At the SevenNet-0+D3(BJ) (machine-learned potential) level, a Cl atom occupying an O lattice site (ClO) in Ba2LaO6Ru [R-3] (1 out of 18) (remark: not the ground state) shows an energy of substitution of 0.90 eV.
According to GFN1-xTB (tight binding), NbW4S8Se2 [Cm] has a DOS within ~0.4 eV of EF of 0.390 states/eV per atom.
At the GGA-PBEsol level, a neutral In vacancy (site 1 of 3) in Au2In3Sn [P-4m2] (24-atom cell) shows a DOS within ~0.4 eV of EF of 0.344 states/eV per atom.
At the HSE level, Ir4Ru(100) surface [I4/m] (6.0 Å thick film) shows a calculated Eg of 0.00 eV.
According to LAK, AlGaS4Sr(101) surface [P4/nbm] (9.2 Å thick film) (remark: doubtful: it includes the strain energy of another functional's geometry) has a surface formation energy of 0.76 J/m^2.
At the AM05 level, K2NaInAs2 [C2/c] shows a calculated widest band gap in the vicinity of the Fermi level of 0.692 eV and a calculated E_gap (HOMO-LUMO) of 0.692 eV.
According to r²SCAN, a Mg atom occupying a Cu lattice site (MgCu) in CuInTe2 [Pmn21] (1 out of 8) (remark: doubtful) has an energy of substitution of -0.93 eV.
At the BEEF-vdW level, O4SiTi [P63mc] (remark: doubtful: it includes the strain energy of another functional's geometry) shows a formation enthalpy of -2.93 eV atom⁻¹.
According to GGA-PBEsol, Li2PbS2Se [Cmc21] has an orientationally averaged effective hole mass (harmonic average) of 0.665 mₑ.
At the r²SCAN level, CdMg2S2Se(100) surface [Cmc21] (12.3 Å thick film) shows a valence band maximum below the vacuum level of 6.44 eV.
At the r²SCAN+rVV10 level, InN3Sc2 [Pmmm] shows a calculated widest band gap in the vicinity of the Fermi level of 1.076 eV and a calculated E_gap (HOMO-LUMO) of 1.076 eV.
At the GAM level, CdPb2S2Se [I4/mmm] shows a formation enthalpy of -0.40 eV atom⁻¹.
At the MS1 level, CsCl-type AsU shows a magnetization M of 1.43 μB/atom.
According to AK13, AgGaS2 [Pna21] has a calculated Eg of 2.41 eV. In experiments on AgGaS2 (Pna21), the band gap is 2.7 eV (nanostructure, 295 K, optical absorption).
At the SCAN+rVV10 level, a freestanding sheet of AtHfN [Pmmn] (2-layer-thick film) shows a calculated Eg^dir of 1.375 eV.
At the GGA-PBEsol level, GaNi8Pt2(110) surface [C2/m] (10.4 Å thick film) shows a surface formation energy of 2.60 J/m^2.
According to r²SCAN, a neutral Pt vacancy (4-fold site) in Y2Pt3AgGe4 [P-4m2] (30-atom cell, from the pure elements) has an E_form of 1.95 eV.
At the GGA-PBEsol level, the (10-10) surface of MgNi4Ga3 [R-3m] (4.7 Å film) (remark: doubtful: the cells may differ in a second way, such as a distortion that only some of them made, so their differences needn't come from the stated change) shows a surface formation energy of 1.44 J/m^2.
According to r²SCAN, the (10-10) surface of PtAs [P63/mmc] (13.4 Å film) has a mean distance to the closest neighbouring atom of 2.582 Å, a geometric slab thickness excluding atomic radii of 11.98 Å and a smallest interatomic separation of 2.560 Å.
At the r²SCAN+rVV10 level, neutral H at an interstitial site (H_i) in BrLuS [Pmmn] (24-atom host supercell) shows a net spin magnetisation per cell of 1 Bohr magnetons and a maximum site-projected spin moment of 0.394 Bohr magnetons.
At the LDA level, AgCu2Ru [P3m1] (remark: doubtful) shows a magnetization M of 0.00 μB/atom.
According to HSE, TaNb2WMo4 [P2/m] has a cell volume per atom of 16.2 Å3/atom.
At the HSE level, CrNbRuTa(110) surface [P4mm] (6.6 Å thick film) shows a WF of 4.44 eV.
According to HSE, NiAg7Al8 [Pm-3m] (remark: doubtful: the cell and its end members may not have kept one structure) has a NiAl–AgAl mixing energy (Pm-3m endmembers as reference) of 8.154 meV/atom.
According to PET-OMat-S (machine-learned potential), BrCs5H4(100) surface [C2/m] (13.2 Å thick film) has a surface formation energy of 0.14 J/m^2.
According to GGA-PBEsol, In3Ir [Cmcm] has a DOS within ~0.4 eV of EF of 0.390 states/eV per atom.
According to PET-OMat-S (machine-learned potential), Co6Ti5Zn [Immm] has a formation enthalpy of -0.39 eV atom⁻¹.
According to GGA-PBEsol, Cu4PdPt5(101) surface [P4/mmm] (10.8 Å thick film) (remark: doubtful) has a DOS within ~0.2 eV of EF of 1.171 states/eV per atom.
At the GGA-PBEsol level, the (100) surface of CuBiO3 [Pnma] (6.6 Å film) shows a mean distance to the closest neighbouring atom of 1.919 Å, a geometric slab thickness excluding atomic radii of 4.888 Å and a smallest interatomic separation of 1.815 Å.
According to LDA, BrCaI2K(010) surface [P21/m] (6.9 Å thick film) (remark: doubtful: it includes the strain energy of another functional's geometry) has a surface formation energy of 0.36 J/m^2.
At the HISS level, Cd2HgTe3(100) surface [Pmn21] (6.9 Å thick film) (remark: doubtful: it includes the strain energy of another functional's geometry) shows a surface formation energy of 0.26 J/m^2.
According to HSE, a B atom occupying a C lattice site (BC) (site 1 of 3) in C5MoTi4 [R-3m] (1 out of 20) has a DOS within ~0.4 eV of EF of 0.168 states/eV per atom.